Task: estimate the PBEsol result for ordered Cd0.2Mg0.8O (I-4m2, #119) (-0.8% biaxial strain parallel to (001)).
Answer: average volume per atom 12.7 Å^3/atom

Task: estimate the PET-OMAD-S (machine-learned potential) result for Nb3WMo3 (R3m).
Answer: incompressibility 208 GPa

Task: estimate the r2SCAN result for antiperovskite Mn3GaC (Pm-3m) (no spin).
Answer: DOS within ~0.4 eV of E_F 1.398 states/eV per atom

In the lab, SrRuO3 (Pnma) at ambient pressure shows a volume of 12.08 Å³/atom (diffraction).
Task: estimate the PBE result for cubic SRO (Pm-3m, #221) (12 GPa) (remark: not the ground state).
Answer: average volume per atom 11.7 Å^3/atom

Task: estimate the PBE result for Cd3S2Se (P-3m1) (remark: doubtful).
Answer: DOS within ~0.2 eV of E_F 0.089 states/eV per atom

In experiments on YSb (Fm-3m), the volume is 29.28 Å³/atom (diffraction).
Q: What does PET-OMat-S (machine-learned potential) give for yttrium antimonide (YSb) (F-43m, #216)?
A: The average volume per atom is 42.1 Å^3/atom.

Task: estimate the HSE06 result for a sheet of BiSb3S3Te3 (+3% biaxial strain in its plane).
Answer: calculated minimum direct band gap 1.335 eV

Task: estimate the PBE+D3(BJ) result for SnCdO2 (P4mm, #99).
Answer: ρ 6.415 g/cc, mean nearest-neighbor separation 2.221 angstrom, cell length a 3.968 angstrom, cell parameter along the c axis 4.326 angstrom and average distance from the Cd site to its 4 nearest neighbors 2.243 angstrom

Q: What does PBE+D3(BJ) give for BiVS4 (P-6m2, #187) (+2.4% axial strain in the [11-20] direction)?
A: The net magnetic moment μ is 0.14 Bohr magnetons per atom.

Task: estimate the PBE result for a sheet of PbGeCTe (biaxially strained in plane by -2%).
Answer: E_strain 15.00 meV/atom and mean normal membrane stress (tension positive) -5.082 N/m

Q: What does LDA give for In2Ga6Te3Se5 (P3m1, #156) (2 GPa)?
A: The calculated band gap E_g is 0.25 eV.

Task: estimate the mBJ result for Hf2Zr3O10 (R-3m).
Answer: calculated band gap E_g 4.60 eV